compound, symmetry, system, functional, remark, result, measured
Hf2TiS6, C2/m, -1% biaxial strain in the (001) plane, LAK, -, harmonic average of the effective mass of holes over crystal directions 0.689 m_0, -
Ag2 Cu1 Sn1, Pmm2, +1% uniaxial strain along [010], DFT-PBEsol, -, cell length a 4.604 angstrom; b lattice parameter 5.913 angstrom; cell length c 4.954 angstrom; volumetric mass density 9.802 g/cm^3; average nearest-neighbour interatomic distance 2.817 angstrom; smallest first-neighbour distance of copper 2.817 angstrom, -
hexagonal molybdenum phosphide, -, -, DFT-PBE, without LO-TO splitting, maximum zone-center phonon frequency (no LO-TO splitting) 399 1/cm, "highest zone-centre phonon 409 cm⁻¹ (single crystal, Raman at room temperature)"
Ba2 O6 Ru1 Ti1, P4/mmm, +1.5% biaxial strain in the (100) plane, DFT (LDA), doubtful, highest spin moment of any atom 0.000 μB, -
ordered Sc0.5Al0.5N, P4/mmm, +1.5% biaxial strain in the (100) plane, GW (G0W0@PBE), -, calculated bandgap 1.70 eV, -
ordered Cd0.75Zn0.25Te, Pm, -, DFT-PBEsol, -, ΔH_f -0.36 eV atom⁻¹, -
ordered Ta0.5Nb0.5Te0.25Se1.75, -, 2D slab, DFT-r2SCAN, -, electronic density of states near the Fermi level (within about 0.2 eV) 0.590 states/eV per atom, -
In3AlP2As2, Pmm2, -, GW (G0W0@PBE), -, calculated bandgap 1.12 eV, -
ordered Mg0.25Cd0.25Zn0.5O, P3m1, +0.75% biaxial strain in the (11-20) plane, DFT-PBE, -, cell length a 3.364 angstrom; cell length c 11.07 angstrom; volumetric mass density 5.111 g/cm^3; average nearest-neighbour interatomic distance 2.019 angstrom; smallest first-neighbour distance of oxygen 1.983 angstrom; longest O–neighbour distance in the first coordination sphere 2.248 angstrom, -
H4FeNiO4, P2/m, -, DFT (LDA), -, highest spin moment of any atom 3.633 μB, -
Cs2 Ni2 O7 Sb2, P-3m1, -, PBE+U, -, cell length a 5.903 angstrom; cell length c 9.095 angstrom, -
CaAuAs, P63/mmc, -, SevenNet-0 (machine-learned potential), -, volume 23.1 Å3/atom, -
ordered In0.5Ga0.5P0.5As0.5, P-4m2, -0.75% biaxial strain in the (001) plane, GFN1-xTB (tight binding), without LO-TO splitting, maximum zone-center phonon frequency (no LO-TO splitting) 353 1/cm, -
K5NaSe3, P-62m, -, DFT-PBEsol, doubtful, harmonic average of the effective mass of holes over crystal directions 1.175 m_0, -
indium monoselenide (InSe), I4/mcm, -, PET-OMAD-S (machine-learned potential), -, volume 26.4 Å3/atom, -
Fe1 La1 Si1, P4/nmm, "-4.5% uniaxial strain along [001], other dimensions held", DFT-PBEsol, -, lowest zone-center optical phonon frequency (negative if imaginary) 99.73 1/cm, -
c-hafnium oxide, -, -, DFT-PBE, -, volumetric mass density 10.57 g/cm^3, "density 10.3 g/cm³ (fluorite, high-temperature phase)"
monoclinic dicopper tin trisulfide, -, -2.4% biaxial strain in the (001) plane, DFT-PBE, -, "E(ε) − E(0) 10.00 meV per atom; average in-plane normal stress (+ tensile, − compressive) -3.163 GPa", -
ordered MgZr0.5Hf0.5S3, R3, -, PET-OMat-S (machine-learned potential), -, volume 21.2 Å3/atom, -
HfRe2, P63/mmc, -, SevenNet-l3i5 (machine-learned potential), without LO-TO splitting, maximum zone-center phonon frequency (no LO-TO splitting) 271 1/cm, -
LuYAl2O6, I-42m, -, DFT-r2SCAN, -, calculated bandgap 4.37 eV, -
indium bismuthide (InBi), P4/nmm, +0.5% biaxial strain in the (001) plane, DFT-PBE, -, volume 31.1 Å3/atom, unstrained InBi (P4/nmm): volume 29.88 Å³/atom (diffraction)
Pt1 S5 Se1 Sn2, Cm, -, PBE+D3(BJ), "doubtful: the k-points may have missed a band edge, or a crossing of bands", CBM effective mass 0.71 m_0, -
PbCuPF, P4/mmm, -, DFT-PBEsol, -, volume 18.4 Å3/atom, -
BaPb2Ti3O9, Cmmm, -, revPBE, -, harmonic average of the effective mass of holes over crystal directions 0.670 m_0, -
Na2Mn3VO8, R-3m, at 2 GPa, DFT (LDA), -, electronic density of states near the Fermi level (within about 0.4 eV) 0.547 states/eV per atom; spin polarization near E_F -6.16 %; highest spin moment of any atom 2.582 μB, -
Mn2 Nd1 Si2, I4/mmm, +2% uniaxial strain along [001], DFT-r2SCAN, -, electronic density of states near the Fermi level (within about 0.2 eV) 0.606 states/eV per atom; spin polarization near E_F -28.14 %; highest spin moment of any atom 2.672 μB, "unstrained Mn2 Nd1 Si2 (I4/mmm): ordered moment 2.83 μB (for Nd, 1.6 K, neutron diffraction)"
MoSeTe, R3m, +1% biaxial strain in the (0001) plane, PBE+D3(BJ), -, calculated minimum vertical band gap 1.246 eV, -
phenacite-type germanium nitride, -, +1% biaxial strain in the (0001) plane, DFT-r2SCAN, -, calculated minimum vertical band gap 2.371 eV, -
ordered Si1.5Ge1.5N4, Pm, "-2.25% biaxial strain in the (001) plane, other dimensions held", PBE0@PBE, -, calculated bandgap 6.03 eV, -
ordered ZnSe0.25Te0.75, P3m1, -, HSE06+D3(BJ), -, calculated minimum vertical band gap 1.647 eV, -
HfSiO4, P-6m2, -1% biaxial strain in the (10-10) plane, DFT-r2SCAN, -, cell length c 9.317 angstrom; volumetric mass density 3.291 g/cm^3; average nearest-neighbour interatomic distance 1.690 angstrom; smallest first-neighbour distance of oxygen 1.603 angstrom; longest O–neighbour distance in the first coordination sphere 1.926 angstrom; strain along the (10-10) plane normal 1.301 %, "unstrained HfSiO4 (hafnon (zircon type), I41/amd): density 6.97 g/cm³"